DFT results

L21 Ni2VGa (double counting: fixed, kelvin: 600) was studied in PBEsol+DMFT at 600 K with a fixed double counting, paramagnetic, where its DMFT spectral gap in the paramagnetic state equals 0.0 eV, its m*/m_DFT from DMFT equals 1.4, its γ per formula unit (DMFT) equals 9.7 mJ/(mol K²), its maximum single-axis long-lived local moment of the paramagnetic phase from DMFT equals 0.4 μ_B and its largest equal-time local moment ⟨m_z²⟩^(1/2) from dynamical mean-field theory (DMFT) equals 1.92 μ_B.

Within PBEsol+DMFT at 600 K with a fixed double counting, paramagnetic, Mn2RuSi (manganese ruthenium silicide) (F-43m) is found to have a DMFT spectral gap in the paramagnetic state of 0.0 eV, a largest equal-time local moment ⟨m_z²⟩^(1/2) from dynamical mean-field theory (DMFT) of 3.20 μ_B and a maximum single-axis long-lived local moment of the paramagnetic phase from DMFT of 2.9 μ_B.

intermetallic Co2Pt (Cmcm) (double counting: fixed, kelvin: 600) was studied in PBEsol+DMFT at 600 K with a fixed double counting, paramagnetic, where its DMFT spectral gap in the paramagnetic state equals 0.0 eV, its m*/m_DFT from DMFT equals 2.3, its γ per formula unit (DMFT) equals 54.8 mJ/(mol K²), its maximum single-axis long-lived local moment of the paramagnetic phase from DMFT equals 1.0 μ_B and its largest equal-time local moment ⟨m_z²⟩^(1/2) from dynamical mean-field theory (DMFT) equals 1.71 μ_B.

Co3PtH (Pm-3m) (double counting: fixed, kelvin: 600) was studied in PBEsol+DMFT at 600 K with a fixed double counting, paramagnetic, where its DMFT spectral gap in the paramagnetic state equals 0.0 eV, its m*/m_DFT from DMFT equals 2.3, its γ per formula unit (DMFT) equals 76.5 mJ/(mol K²), its maximum single-axis long-lived local moment of the paramagnetic phase from DMFT equals 0.9 μ_B and its largest equal-time local moment ⟨m_z²⟩^(1/2) from dynamical mean-field theory (DMFT) equals 1.64 μ_B.

SmMnCoSiC (Cmc21) was studied in PBEsol+DMFT at 600 K with a fixed double counting, paramagnetic (remark: 4f levels left out; 4f moments left out), where its DMFT spectral gap in the paramagnetic state equals 0.0 eV, its m*/m_DFT from DMFT equals 2.1, its γ per formula unit (DMFT) equals 28.6 mJ/(mol K²), its DMFT local moment μ_loc (instantaneous) equals 2.30 μ_B and its long-time μ_loc (DMFT) equals 1.2 μ_B.

KNi2Te2 (potassium nickel telluride) (I4/mmm) (double counting: fixed, kelvin: 600) was studied in PBEsol+DMFT at 600 K with a fixed double counting, paramagnetic, where its DMFT spectral gap in the paramagnetic state equals 0.0 eV, its m*/m_DFT from DMFT equals 1.8, its γ per formula unit (DMFT) equals 24.5 mJ/(mol K²), its maximum single-axis long-lived local moment of the paramagnetic phase from DMFT equals 0.3 μ_B and its largest equal-time local moment ⟨m_z²⟩^(1/2) from dynamical mean-field theory (DMFT) equals 1.02 μ_B.

MnB4 (manganese boride) (Immm) (double counting: fixed, kelvin: 600) was studied in PBEsol+DMFT at 600 K with a fixed double counting, paramagnetic, where its DMFT spectral gap in the paramagnetic state equals 0.0 eV, its m*/m_DFT from DMFT equals 2.1, its γ per formula unit (DMFT) equals 11.1 mJ/(mol K²), its maximum single-axis long-lived local moment of the paramagnetic phase from DMFT equals 0.5 μ_B and its largest equal-time local moment ⟨m_z²⟩^(1/2) from dynamical mean-field theory (DMFT) equals 1.81 μ_B.

Within PBEsol+DMFT at 600 K, paramagnetic, CaYCo2O6 (calcium yttrium cobalt oxide) (Imm2) (double counting: following, kelvin: 600) is found to have a DMFT spectral gap in the paramagnetic state of 0.0 eV, a m*/m_DFT from DMFT of 2.2, a γ per formula unit (DMFT) of 69.4 mJ/(mol K²), a maximum single-axis long-lived local moment of the paramagnetic phase from DMFT of 0.8 μ_B and a largest equal-time local moment ⟨m_z²⟩^(1/2) from dynamical mean-field theory (DMFT) of 1.50 μ_B.

NiPdO2 (R-3m) (double counting: following, kelvin: 600) was studied in PBEsol+DMFT at 600 K, paramagnetic, where its DMFT spectral gap in the paramagnetic state equals 0.0 eV, its m*/m_DFT from DMFT equals 3.0, its γ per formula unit (DMFT) equals 28.7 mJ/(mol K²), its maximum single-axis long-lived local moment of the paramagnetic phase from DMFT equals 1.1 μ_B and its largest equal-time local moment ⟨m_z²⟩^(1/2) from dynamical mean-field theory (DMFT) equals 1.53 μ_B.

Within PBEsol+DMFT at 600 K with a fixed double counting, paramagnetic, intermetallic LuMnAl (P4122) (double counting: fixed, kelvin: 600) is found to have a DMFT spectral gap in the paramagnetic state of 0.0 eV, a maximum single-axis long-lived local moment of the paramagnetic phase from DMFT of 2.6 μ_B and a largest equal-time local moment ⟨m_z²⟩^(1/2) from dynamical mean-field theory (DMFT) of 3.08 μ_B.

Within PBEsol+DMFT at 600 K with U = 6.2 eV, paramagnetic, Mg4MnO5 (magnesium manganese oxide) (R-3m) (u: 6.2, double counting: following, kelvin: 600) is found to have a DMFT spectral gap in the paramagnetic state of 4.7 eV, a maximum single-axis long-lived local moment of the paramagnetic phase from DMFT of 4.8 μ_B and a largest equal-time local moment ⟨m_z²⟩^(1/2) from dynamical mean-field theory (DMFT) of 4.85 μ_B.

CaMnO3 (R-3c) (double counting: following, kelvin: 600) was studied in PBEsol+DMFT at 600 K, paramagnetic, where its DMFT spectral gap in the paramagnetic state equals 1.6 eV, its maximum single-axis long-lived local moment of the paramagnetic phase from DMFT equals 2.9 μ_B and its largest equal-time local moment ⟨m_z²⟩^(1/2) from dynamical mean-field theory (DMFT) equals 3.12 μ_B. Experimentally, CaMnO3 (Pnma) has a band gap of 1.55 eV (onset of optical conductivity).